Computed values

| crystal | space group | case | method | remark | result | experiment |
|---|---|---|---|---|---|---|
| LiAlSiTe4 | #82 | - | HSEsol | - | calculated min. direct gap 2.69 eV; crystal density 4.38 g/cm³; energy relative to competing phases 15 meV/atom | - |
| SiO2 | Fdd2 | - | r2SCAN0 | - | volume per atom 13.0 Å³/atom | SiO2 (P3221): volume = 12.56 Å³/atom (diffraction) |
| Li2OsTaO6 | Pc | - | r²SCAN | - | largest atom-resolved magnetic moment 1.12 Bohr magnetons; saturation magnetic polarisation Js 0.00 T; E(lowest non-FM order) − E(FM) -266 meV per magnetic atom | - |
| Li4Ca3Si2N6 | #2 | - | r²SCAN | - | total magnetic moment per atom 0.00 μB per atom | - |
| Pb2BrCl3 | #31 | - | a fit to the RPA's screening (on r2SCAN's bands) | - | screening parameter 1.24 Å⁻¹ | - |
| Ac2NiTcO6 | #127 | - | r2SCAN+U | - | formation energy -2.75 eV atom⁻¹ | - |
| wurtzite MgSe | P63mc | - | r2SCAN+rVV10 | - | total magnetic moment per atom 0.00 μB per atom | - |
| Rb2Bi2(SeO3)3F2 | #8 | - | r2SCAN+rVV10 | - | bulk elastic modulus 47 GPa | - |
| Zn3CrTe4 | I213 | - | r²SCAN | - | crystal density 5.42 g/cm³; energy relative to competing phases 78 meV/atom; E_coh 2.57 eV atom⁻¹; Fermi-level density of states 0.26 per eV per atom | - |
| CdThV2O8 | I-4m2 | - | HSE | - | calculated electronic band gap 4.62 eV | - |
| K2FeO3F | #164 | - | r²SCAN | - | crystal density 2.71 g/cm³; E_coh 4.05 eV atom⁻¹ | - |
| AcBC2N2 | #2 | - | r²SCAN | - | formation energy -0.41 eV atom⁻¹ | - |
| TlFeF6 | #148 | - | r2SCAN+U | - | largest atom-resolved magnetic moment 4.09 Bohr magnetons; saturation magnetic polarisation Js 0.00 T; E(lowest non-FM order) − E(FM) -8 meV per magnetic atom | - |
| RhPtZn2 | #225 | - | GGA-PBE | - | crystal density 12.64 g/cm³; energy relative to competing phases -39 meV/atom; E_coh 3.88 eV atom⁻¹; Fermi-level density of states 0.33 per eV per atom | - |
| RbKTe | #129 | - | r2SCAN+rVV10 | - | crystal density 3.23 g/cm³; energy relative to competing phases 33 meV/atom; E_coh 2.61 eV atom⁻¹ | - |
| Pb2CdTeO6 | #14 | - | r²SCAN | - | calculated min. direct gap 2.64 eV | - |
| Mn2FeSe3 | #193 | - | r2SCAN linear response | - | Curie-Weiss temperature from linear response -769 K | - |
| Rb3Bi2Br9 | #150 | - | r2SCAN+rVV10 | - | crystal density 4.46 g/cm³; energy relative to competing phases 23 meV/atom; E_coh 2.84 eV atom⁻¹ | Rb3Bi2Br9 (phase not stated): density = 4.51 g/cm³ (single crystal) |
| GdMg2N2 | #164 | - | r²SCAN | - | shear modulus 80 GPa; Young's modulus 197 GPa | - |
| chromous fluoride | #140 | transition: Néel | PBE force theorem | - | θCW (magnetic force theorem) -748 K; spin-wave bandwidth (magnetic force theorem) 129 meV; magnon velocity from the magnetic force theorem 54.7 km/s | - |
| HoWC2 | #62 | - | GGA-PBE | - | bulk elastic modulus 212 GPa | - |
| LaNiAl4 | #63 | - | GGA-PBE | - | volume per atom 18.6 Å³/atom | - |
| LuMoO4(OH) | #19 | - | r²SCAN | - | calculated electronic band gap 3.96 eV | - |
| CaLaIr4 | F-43m | no spin | r²SCAN | - | shear modulus 55 GPa; Young's modulus 150 GPa | - |
| BaZn2As2 | #164 | - | r²SCAN | - | total magnetic moment per atom 0.00 μB per atom | - |
| CsCl-type LuPd | Pm-3m | element: H | r²SCAN | - | calculated electronic band gap with the voids filled by H atoms 0.74 eV | - |
| BaCaAl2O5 | P4/mmm | - | GGA-PBE | - | volume per atom 12.1 Å³/atom | - |
| Rb2SiCl6 | #225 | - | r2SCAN+rVV10 | - | crystal density 2.97 g/cm³; energy relative to competing phases -9 meV/atom; E_coh 3.45 eV atom⁻¹ | - |
| Y4MgNi2BiF | I4/mcm | - | r²SCAN | the magnetic order is undecided | largest atom-resolved magnetic moment 0.10 Bohr magnetons; saturation magnetic polarisation Js 0.10 T; Fermi-level spin polarization magnitude 5 %; E(lowest non-FM order) − E(FM) 3.7 meV per magnetic atom | - |
| Pt2Au2S3 | #141 | - | r2SCAN+rVV10 | - | volume per atom 20.8 Å³/atom | - |
| CaSiF6 | Fm-3m | - | GGA-PBE | - | formation energy -3.48 eV atom⁻¹ | CaSiF6 (tetragonal): formation enthalpy = -3.659 eV/atom (298.15 K) |
| TmNi2B2 | #15 | ISPIN = 1 | GGA-PBE | - | crystal density 8.59 g/cm³; Fermi-level density of states 0.50 per eV per atom | - |